According to WC, Li$_{3}$As (Fm$\bar{3}$m) has an average volume per atom of 14 Å^3/atom. Experimentally, Li3As (P63/mmc) has a volume of 16.27 Å³/atom (diffraction).

At the GGA-PBEsol level, Ti$_{3}$PbBaO$_{8}$ (Cm) shows an average high-frequency dielectric constant of 5.380 and a static refractive index n(0) averaged over directions of 2.319.

At the HSE06+D3(BJ) level, Al$_{3}$Ga$_{3}$TeSe$_{2}$S$_{3}$ (P31m) (+2% isotropic strain within the (0001) plane) (remark: without LO-TO splitting) shows a highest phonon wavenumber at q = 0 (without LO–TO splitting) of 423 cm⁻¹.

According to MACE-MPA-0 (machine-learned potential), SnCaSb$_{2}$O$_{8}$ (Cmmm) (remark: without LO-TO splitting) has a highest phonon wavenumber at q = 0 (without LO–TO splitting) of 728 cm⁻¹.

At the r²SCAN level, AgRu$_{2}$ (P$\bar{6}$m2) shows a ρ of 11.61 g cm⁻³, a mean distance to the closest neighbouring atom of 2.655 Å, an a-axis lattice constant of 2.726 Å, a lattice constant c of 13.78 Å and an Ag-site bond length averaged over the 12 nearest neighbours of 2.807 Å.

At the HSE level, AlGaN$_{2}$ (R3m) (+1% isotropic strain within the (10$\bar{1}$0) plane) shows a theoretical bandgap energy of 3.7 eV.

According to GGA-PBEsol, AlAu$_{3}$ (R$\bar{3}$m) has a bulk resistivity at room temperature of 11 μΩ cm.

At the DD-RSH-CAM level, Mg2InSbN4 (Pmn21) shows a theoretical bandgap energy of 2.7 eV.

At the SevenNet-0 (machine-learned potential) level, NbS (P$\bar{6}$m2) (-2% isotropic strain within the (10$\bar{1}$0) plane) shows a strain energy per atom of 12.80 meV/atom and an average of the two in-plane principal stresses (tension taken as positive) of -6.261 GPa.

At the PET-OMAD-S (machine-learned potential) level, PtLi$_{5}$ (P4/mmm) (remark: without LO-TO splitting) shows a highest phonon wavenumber at q = 0 (without LO–TO splitting) of 452 cm⁻¹.

According to GGA-PBEsol, TaScO$_{4}$ (P2/c) (cell parameters taken from ScBiO$_{4}$) has a static relative permittivity of 40.

According to optB88-vdW, Pd$_{3}$Ca$_{2}$Si (R$\bar{3}$m) has a theoretical bandgap energy of 0.0 eV.